Benchmark for AlPO4·2H2O (P21/c)

Volume
- calculated, r2SCAN+rVV10: 8.52 Å³/atom
- calculated, r²SCAN: 8.66 Å³/atom
- expt.: 8.68 Å³/atom (diffraction)

Density
- calculated, r²SCAN: 2.52 g/cm³
- calculated, r2SCAN+rVV10: 2.56 g/cm³
- expt.: 2.54 g/cm³ (metavariscite)
- expt.: 2.53 g/cm³ (metavariscite, X-ray density)
- expt.: 2.535 g/cm³ (metavariscite, X-ray density)
- expt.: 2.51 g/cm³ (metavariscite)